A thin (110)-oriented layer of GaSb (roughly 13 angstroms thick) was studied in HSE06@PBE, where its ionisation energy equals 4.8 eV.
monoclinic Ga3AsP2O12 (C2, #5) was studied in DFT-LDA, where its calculated E_gap equals 3.7 eV.
Within PET-OMat-S (machine-learned potential), monoclinic Sn2PbCdZnSe5 (Cm, #8) is found to have a highest Γ-point phonon frequency of the simulation cell of 170.4 cm^-1.
Within DFT (PBE), a 2D form of alpha-GeSe (1L) is found to have an ionisation energy of 4.5 eV. In the lab, GeSe (orthorhombic (GeS-type, Pnma)) shows an ionisation energy of 5.47 eV (photoemission).